Simulation summary

[r2SCAN meta-GGA] Co6Ir3MoNb2 [Pmmm], (001)-plane biaxial strain: +2.4%, cell clamped out of plane: electronic density of states near the Fermi level (within about 0.4 eV) = 0.700 states/eV per atom, spin polarization near the Fermi level = -33.02 %, maximum atom-resolved spin moment = 1.344 μB
[DFT (PBEsol)] defect chalcopyrite HgIn2Te4 [I-4]: E_form = -0.26 eV atom⁻¹
[HSE06 hybrid DFT] NaSbTe2 [R3m]: calculated min. direct gap = 1.458 eV, hole effective mass mh* harmonically averaged over directions = 0.491 m0; vs experiment: NaSbTe2 (alloy, Fm-3m): band gap = 0.47 eV
[HSE06 hybrid DFT] PbSbAsO6 [P312] (remark: doubtful: it includes the strain energy of another functional's geometry): E_form = -1.38 eV atom⁻¹
[r2SCAN meta-GGA] BiY4S3 [I4/mmm]: volume per atom = 24.0 A^3/atom
[rev-vdW-DF2] SbAlPAs [R3m]: E_form = 0.08 eV atom⁻¹
[DFT-LDA] Fe3Pt2Co3 [R-3m]: electronic density of states near the Fermi level (within about 0.2 eV) = 1.326 states/eV per atom, spin polarization near the Fermi level = -74.81 %, maximum atom-resolved spin moment = 2.764 μB
[r2SCAN+D3(BJ)] La2S2Se [R-3m]: volume per atom = 30.6 A^3/atom
[WC] PbCdAs2 [Ama2], using the CdSnAs2 cell parameters: calculated band gap = 0.00 eV
[PET-OMat-S (machine-learned potential)] AgCu2 [C2/m]: volume per atom = 13.8 A^3/atom
[DFT-LDA] Ba2FeO5 [I4mm], spins parallel: total magnetic moment per atom = 0.25 μB per atom
[SevenNet-l3i5 (machine-learned potential)] ZrNH [P4/nmm]: volume per atom = 11.9 A^3/atom
[revPBE0] Al4B3P3As4 [R3m]: calculated min. direct gap = 2.096 eV
[r2SCAN meta-GGA] Rh6Ru2Cr [C2/m], +2.4% (001) biaxial strain: electronic density of states near the Fermi level (within about 0.2 eV) = 1.118 states/eV per atom, average in-plane stress (σxx + σyy)/2 (tensile > 0) = 12.00 GPa
[rev-vdW-DF2] HfZrTi2Se2Te6 [Pm]: volume per atom = 27.0 A^3/atom
[DFT-LDA] Co6PtGe4 [P3m1], -3% biaxial strain in the (0001) plane: total magnetic moment per atom = 0.13 μB per atom
[r2SCAN meta-GGA] YLaO3 [R3] (remark: doubtful: a label or description may not fit the structure that was computed): energy measured from that of the R-3 ordering with an unlike-pair fraction of 61% = 1.478 meV atom⁻¹
[PET-OMAD-S (machine-learned potential)] V3C [Pmmn] (remark: without LO-TO splitting): highest phonon wavenumber at q = 0 (without LO–TO splitting) = 776 cm-1
[PBEsol+DMFT] Co2SrSiGe [I4mm], using the SrRh2SiGe cell parameters: highest long-lived on-site d-electron moment in the paramagnetic (PM) phase = 0.283 μB, largest unscreened (instantaneous) d-shell local moment = 1.401 μB, m*/m_band = 1.511
[r2SCAN meta-GGA] NiV7 [I4/mmm]: lattice parameter a = 4.166 Å, length of lattice vector c = 11.85 Å, density ρ = 6.702 g/cc, mean nearest-neighbour distance = 2.533 Å
[r2SCAN meta-GGA] PbK2Br4 [C2/m]: hole effective mass mh* harmonically averaged over directions = 1.097 m0
[MACE-MPA-0 (machine-learned potential)] AlFeRuTa [F-43m]: E_form = -0.53 eV atom⁻¹
[PET-OMat-S (machine-learned potential)] Sc4GaC2Pb [P-6m2]: VRH shear modulus G = 54.62 GPa, Hill Young's modulus EH = 134.5 GPa, elastic stiffness constant C11 = 178.1 GPa, elastic stiffness constant C12 = 55.88 GPa, elastic stiffness constant C13 = 29.29 GPa, elastic stiffness constant C33 = 169.2 GPa
[r2SCAN meta-GGA] YB6 [Pm-3m], uniaxial strain ε = +3% along [111]: lattice parameter a = 4.099 Å, density ρ = 3.712 g/cc, mean nearest-neighbour distance = 1.823 Å, minimum distance from B to its nearest neighbors = 1.632 Å, longest B bond length in the first coordination shell = 1.747 Å, mean transverse strain ε_trans = -1.200 %; vs experiment: unstrained YB6 (Pm-3m): a = 4.1 Å (single crystal, X-ray diffraction), density = 3.695 g/cm³ (X-ray density, nominal MB6, X-ray lattice constants)